Simulation summary

CaCl2-type PtO2 by HSE06 hybrid DFT → calculated energy gap 2.04 eV; vs experimental value: PtO2 (P-3m1): band gap 1.3 eV (film, optical)
BaPb2Cl6 (space group P-31m) by HSE06 hybrid DFT → calculated energy gap 4.58 eV